Calculated properties

Task: estimate the r²SCAN result for FePd2Se2 [Ibam] (-1.6% uniaxial strain along [010]) (remark: doubtful).
Answer: average volume per atom 16.6 Å³ per atom

Q: What does HSE give for LaAgZn2 [Fm-3m]?
A: The average volume per atom is 21.1 Å³ per atom.

Task: estimate the GGA-PBEsol result for CaMgZn2Se4 (calcium magnesium zinc selenide) [P1, triclinic].
Answer: average volume per atom 26.2 Å³ per atom

Task: estimate the vdW-DF3-opt2 result for NaCuSe (sodium copper selenide) [P63/mmc, hexagonal].
Answer: average volume per atom 19.8 Å³ per atom
In the lab, NaCuSe (P4/nmm) shows a volume of 19.11 Å³/atom (diffraction).

Task: estimate the HISS result for Y5Ti3N8 (yttrium titanium nitride) [R-3m, rhombohedral] (uniaxial strain ε = +1.6% along [1-100]).
Answer: average volume per atom 12.3 Å³ per atom

Task: estimate the GGA-PBEsol result for K2CdZnF6 [Fm-3m].
Answer: average volume per atom 14.9 Å³ per atom

Q: What does r²SCAN give for Zr4HfTaMo2C8 [C2/m, monoclinic]?
A: The average volume per atom is 11.9 Å³ per atom.

Task: estimate the PET-OMat-S+D3(BJ) (machine-learned potential) result for tetragonal Zn3P2 (uniaxial strain ε = +2.4% along [001]).
Answer: average volume per atom 18.1 Å³ per atom
As measured, unstrained Zn3P2 (P42/nmc) has a volume of 18.59 Å³/atom (diffraction).